Simulation summary

We ran r2SCAN on Sc5Co4Pd (space group #123) and found that its lattice constant a is 3.101 Å, its lattice constant c is 16.08 Å, its density is 6.089 g/cm³, its mean distance to the nearest neighbour is 2.700 Å and its shortest distance between two atoms is 2.679 Å.

We ran r2SCAN on S substituting for Se in Ti3NSe (space group Cmcm) (1 in 6) and found that its lattice constant a is 3.236 Å, its lattice constant b is 10.50 Å, its lattice constant c is 7.791 Å, its mean distance from the doped site to its 8 nearest neighbours is 2.556 Å and its change in volume per atom is -1.217 %.

When Al substituting for Ga in Ba2RuIrGa6 (space group Fm-3m) (1 in 24) is calculated with PBEsol, the lattice constant a is 9.608 Å, the mean distance from the doped site to its 2 nearest neighbours is 2.397 Å and the change in volume per atom is -0.023 %.

When Co3Ag2Al (space group #12) is calculated with PBEsol, the lattice constant a is 8.790 Å, the lattice constant b is 2.734 Å, the lattice constant c is 7.116 Å, the density is 8.841 g/cm³, the mean distance to the nearest neighbour is 2.503 Å and the β of the conventional cell is 112.9 °.

We ran r2SCAN on B substituting for C (site 1 of 4) in Ge7Si5C4 (space group P1) (1 in 8) and found that its lattice constant a is 3.498 Å, its lattice constant b is 6.259 Å, its lattice constant c is 12.29 Å, its mean distance from the doped site to its nearest neighbour is 1.704 Å and its change in volume per atom is 0.759 %.

We ran r2SCAN on Te substituting for P (next to 1 Al and 3 In) in InAl3P2As2 (space group R3m) (1 in 8) and found that its lattice constant a is 4.038 Å, its lattice constant c is 39.73 Å, its mean distance from the doped site to its 4 nearest neighbours is 2.765 Å and its change in volume per atom is 1.799 %.

We ran r2SCAN on Au_Mg in MgHfN2 (space group #141) (site fraction 1/8) and found that its lattice constant a is 4.393 Å, its lattice constant c is 9.379 Å, its mean distance from the doped site to its 6 nearest neighbours is 2.395 Å and its change in volume per atom is 2.269 %.

We ran r2SCAN on Sn_Si in β-molybdenum disilicide (space group #180) (site fraction 1/18) and found that its lattice constant a is 4.627 Å, its lattice constant c is 6.631 Å, its mean distance from the doped site to its 10 nearest neighbours is 2.708 Å and its change in volume per atom is 2.676 %.

When Be6NiZn (space group R-3m) is calculated with r2SCAN, the lattice constant a is 3.677 Å, the lattice constant c is 18.17 Å, the density is 4.171 g/cm³, the mean distance to the nearest neighbour is 2.187 Å and the shortest distance between two atoms is 2.159 Å.

We ran PBEsol on Ti_Yb in YbCo2 (space group #227) (25% Ti substitution) (remark: doubtful) and found that its lattice constant a is 6.778 Å and its mean distance from the doped site to its 16 nearest neighbours is 2.802 Å.

We ran r2SCAN on Bi_Sb in NiAs-type cobalt monoantimonide (site fraction 1/16) and found that its lattice constant a is 3.856 Å, its lattice constant c is 5.169 Å, its mean distance from the doped site to its 6 nearest neighbours is 2.630 Å and its change in volume per atom is 0.710 %.

We ran r2SCAN on ordered Hf0.2Zr0.4Ti0.4N (space group #71) and found that its lattice constant a is 3.145 Å, its lattice constant b is 4.460 Å, its lattice constant c is 15.73 Å, its density is 7.926 g/cm³, its mean distance to the nearest neighbour is 2.198 Å and its shortest distance between two atoms is 2.177 Å.

We ran r2SCAN on Y_Sr in Sr2OsO6 (space group #147) (site fraction 1/6) and found that its lattice constant a is 5.483 Å, its lattice constant c is 4.356 Å, its mean distance from the doped site to its 12 nearest neighbours is 2.745 Å and its change in volume per atom is -0.885 %.

We ran PBEsol on Fe_Co in TiCo (space group #221) (site fraction 1/16) and found that its lattice constant a is 2.940 Å, its mean distance from the doped site to its 8 nearest neighbours is 2.534 Å and its change in volume per atom is -0.052 %.

We ran rev-vdW-DF2 on Sr_In in beta-indium monoselenide (space group #194) (site fraction 1/16) and found that its lattice constant a is 4.094 Å, its lattice constant c is 16.98 Å, its mean distance from the doped site to its 4 nearest neighbours is 3.001 Å and its change in volume per atom is 1.989 %.

When Mg_Cd in cadmium diarsenide (space group #98) (site fraction 1/8) is calculated with r2SCAN, the lattice constant a is 8.039 Å, the lattice constant c is 4.695 Å, the mean distance from the doped site to its 4 nearest neighbours is 2.692 Å and the change in volume per atom is -0.558 %.

When L12 MnPt3 (space group #221) is calculated with PBEsol, the lattice constant a is 3.872 Å. Experimentally, MnPt3 (Pm-3m) has a = 3.89 Å (Cu3Au type, X-ray diffraction).

We ran r2SCAN on MgCu2In (space group #194) and found that its lattice constant a is 4.357 Å and its lattice constant c is 8.026 Å.

We ran r2SCAN on Zn substituting for Cu in CaScCuSe3 (space group Cmcm) (1 in 6) and found that its lattice constant a is 3.894 Å, its lattice constant b is 13.10 Å, its lattice constant c is 10.23 Å, its mean distance from the doped site to its 4 nearest neighbours is 2.414 Å and its change in volume per atom is 0.800 %.

We ran r2SCAN on Pb_Ga (site 2 of 4) in Ga4Al2P3Sb3 (space group #156) (site fraction 1/12) and found that its lattice constant a is 4.141 Å, its lattice constant c is 20.30 Å, its mean distance from the doped site to its 4 nearest neighbours is 2.792 Å and its change in volume per atom is 2.318 %.

When In7GaTe4Se4 (space group Pm) is calculated with r2SCAN+D3(BJ), the lattice constant a is 7.173 Å, the lattice constant b is 4.141 Å and the lattice constant c is 17.32 Å.

When Ba3Er2O5Cl2 (space group #139) is calculated with PBEsol, the lattice constant a is 4.352 Å and the lattice constant c is 24.66 Å. As measured, it has a = 4.386, c = 24.637 Å (single crystal, 200 K, single-crystal X-ray diffraction).

We ran r2SCAN on W_Mg in pseudobrookite magnesium dititanate (site fraction 1/6) and found that its lattice constant a is 3.751 Å, its lattice constant b is 9.748 Å, its lattice constant c is 10.06 Å, its mean distance from the doped site to its 6 nearest neighbours is 2.025 Å and its change in volume per atom is 1.322 %.

When vanadium at the tantalum position (next to 12 Co) in Ta3RhCo8 (space group #10) (site fraction 1/6) is calculated with r2SCAN, the lattice constant a is 5.119 Å, the lattice constant b is 3.613 Å, the lattice constant c is 8.078 Å, the mean distance from the doped site to its 12 nearest neighbours is 2.498 Å and the change in volume per atom is -1.471 %.

When Li2O (space group Fm-3m) is calculated with HSE06, the lattice constant a is 4.567 Å, the density is 2.084 g/cm³, the mean distance to the nearest neighbour is 1.978 Å and the mean distance from Li to its 4 nearest neighbours is 1.978 Å. In the lab, Li2O (Fm-3m) shows a = 4.613 Å (fluorite) and a density of 2.013 g/cm³ (given as specific gravity).

We ran r2SCAN on Ge_As (site 2 of 3) in ordered Ga0.8Al0.2P0.4As0.6 (space group #44) (site fraction 1/15) and found that its lattice constant a is 3.952 Å, its lattice constant b is 3.941 Å, its lattice constant c is 27.98 Å, its mean distance from the doped site to its 4 nearest neighbours is 2.409 Å and its change in volume per atom is 0.131 %.

When Ir5Co4 (space group #139) is calculated with r2SCAN (remark: not the ground state), the lattice constant a is 7.847 Å and the lattice constant c is 3.779 Å.

When Sn_Cu in Cu3AsS4 (space group #215) (site fraction 1/12) is calculated with r2SCAN, the lattice constant a is 5.353 Å, the mean distance from the doped site to its 4 nearest neighbours is 2.420 Å and the change in volume per atom is 5.454 %.

We ran r2SCAN on Li_Ga in wurtzite gallium arsenide (space group #186) (site fraction 1/18) and found that its lattice constant a is 3.983 Å, its lattice constant c is 6.613 Å, its mean distance from the doped site to its 4 nearest neighbours is 2.463 Å and its change in volume per atom is -0.102 %.

When TiBi (space group #129) is calculated with r2SCAN+D3(BJ), the lattice constant a is 3.511 Å, the lattice constant c is 7.772 Å, the density is 8.904 g/cm³, the mean distance to the nearest neighbour is 2.896 Å and the mean spacing of the layers is 7.772 Å.

We ran r2SCAN on LaCoC2 (space group #9) and found that its lattice constant a is 5.464 Å, its lattice constant b is 5.466 Å and its lattice constant c is 7.400 Å.

We ran r2SCAN on Ca_Nb in A15 Nb3Pt (space group #223) (site fraction 1/24) and found that its lattice constant a is 5.190 Å, its mean distance from the doped site to its 14 nearest neighbours is 3.062 Å and its change in volume per atom is 1.110 %.